Computed values

Crystal; Space group; System; Theory; Remark; Result; experiment
MgZnSnGeO6; R3, #146; P = 2 GPa; HSE06@PBE; -; theoretical bandgap 4.24 eV; -
GaAl2P3; P3m1, #156; -1.6% biaxial strain parallel to (0001); PBEsol+D3; -; theoretical bandgap 1.27 eV; -
Ga3AlN4; P3m1, #156; -; HSE06@PBE; -; theoretical smallest direct gap 3.623 eV; Ga3AlN4 (alloy, P63mc): band gap 3.95 eV (film, 106 nm, 300 K, spectroscopic ellipsometry)
La2CrO6; I-42m, #121; -1.5% biaxial strain parallel to (001); DFT-PBE; doubtful; directional harmonic mean hole mass ⟨1/m_h*⟩⁻¹ 2.528 mₑ; -
TlSbZr2O6; Amm2, #38; -; DFT-PBEsol; -; cell volume per atom 14.3 Å³ per atom; -
anatase TiO2; I41/amd; -; r²SCAN+rVV10; doubtful: it includes the strain energy of another functional's geometry; total energy with respect to the Pnma structure -115.2 meV/atom; -
rhombohedral LaGaO3; R-3c; +1.5% biaxial strain in the (0001) plane; PET-OMAD-S (machine-learned potential); -; lowest zone-center optical phonon frequency (negative if imaginary) 46.35 1/cm; -
Ru5Cu2Al3; P2/m, #10; -; DFT-PBE; doubtful: it includes the strain energy of another functional's geometry; formation energy from the elements -0.18 eV per atom; -
Y3TaO7; C2221; -; MACE-MPA-0 (machine-learned potential); -; cell volume per atom 13.7 Å³ per atom; volume 13.17 Å³/atom (diffraction)
Ti2CoCu; Pm, #6; -; PET-OMat-S (machine-learned potential); -; compression modulus 141 GPa; -
CdSnSe2Te; R3m, #160; constrained to the PbSnSe2Te lattice; rVV10; -; "average nearest-neighbor distance 2.869 Å; Cd-site bond length averaged over the 3 nearest neighbours 2.683 Å"; -
Al5P4As; I-4, #82; -; DFT (LDA); doubtful; electron effective mass 0.31 mₑ; -
Ba2ZrTiO6; P4/mmm, #123; -; PW91; -; cell volume per atom 14.2 Å³ per atom; -
Bi2Te2Se; R-3m, #166; -3% biaxial strain parallel to (0001); SevenNet-0+D3(BJ) (machine-learned potential); -; cell volume per atom 30.9 Å³ per atom; -
CaCdZn10; P6/mmm, #191; +1.2% uniaxial deformation along [11-20]; MACE-MPA-0 (machine-learned potential); -; "total energy per atom referenced to zero strain 0.335 meV/atom; uniaxial stress (+ tensile, − compressive) 0.495 GPa"; -
Cd2HgS3; I-4m2, #119; +1% biaxial strain parallel to (001); DFT-r2SCAN; -; theoretical smallest direct gap 0.840 eV; -
CsCdI2Br; Pmmm, #47; +2.4% uniaxial deformation along [010]; DFT (LDA); -; "total energy per atom referenced to zero strain 3.097 meV/atom; uniaxial stress (+ tensile, − compressive) 1.104 GPa"; -
In3GaN4; P3m1; -; DFT-r2SCAN; -; cell volume per atom 14.5 Å³ per atom; -
IrRhAl2; P4/mmm, #123; -; MACE-MPA-0 (machine-learned potential); -; lowest zone-center optical phonon frequency (negative if imaginary) 107.5 1/cm; -
HfWGe2Si2; C2, #5; -; RPBE; doubtful: it includes the strain energy of another functional's geometry; formation energy from the elements -0.16 eV per atom; -
wurtzite indium phosphide; -; -; r²SCAN+D3(BJ); -; lowest zone-center optical phonon frequency (negative if imaginary) 53.57 1/cm; -
TaIrSi2; Pmn21, #31; -3% biaxial strain parallel to (001); PET-OMat-S (machine-learned potential); -; cell volume per atom 14.1 Å³ per atom; -
Cd3STe2; Cm, #8; P = 2 GPa; DFT-r2SCAN; -; cell volume per atom 30.5 Å³ per atom; -
SnGe4SeTe4; Cm; -3% biaxial strain in the (100) plane; SCAN; doubtful: the gap is so narrow that the bands may be inverted; electron effective mass 0.18 mₑ; -
Li16Sb2N8O; R-3, #148; -; DFT-PBE; -; cell volume per atom 9.9 Å³ per atom; -
PdAuAg6; P4/mmm, #123; -; EAM (force field); -; "elastic constant C44 54.01 GPa; Poisson's ratio ν_H in the Hill approximation 0.357; longitudinal wave velocity of the polycrystalline aggregate 3.665 km/s; polycrystalline shear wave velocity 1.728 km/s; Debye temperature from elastic wave velocities 227.1 K"; -
B1 zirconium nitride; -; -; TPSS; -; "elastic constant C44 114.8 GPa; Poisson's ratio ν_H in the Hill approximation 0.256; longitudinal wave velocity of the polycrystalline aggregate 7.977 km/s; polycrystalline shear wave velocity 4.568 km/s; Debye temperature from elastic wave velocities 658.1 K"; C44 138 GPa (rock salt), Poisson's ratio 0.25, Debye temperature 515 K (calorimetric)
Mo2Ni3Ag3; Pm, #6; -; PET-OMat-S (machine-learned potential); without LO-TO splitting; maximum zone-center phonon frequency (no LO-TO splitting) 232 1/cm; -
PbZrO2Se; P4/mmm, #123; -; DFT-PBE; -; cell volume per atom 19.5 Å³ per atom; -
SiGe; P-6m2; -1.5% biaxial strain in the (10-10) plane; DFT-PBE; -; theoretical smallest direct gap 0.278 eV; -
MgZnO2; I41/amd; -; MACE-MPA-0 (machine-learned potential); -; cell volume per atom 9.9 Å³ per atom; -
Sr2HfTiO6; I4/m; -; SevenNet-l3i5 (machine-learned potential); -; cell volume per atom 13.1 Å³ per atom; -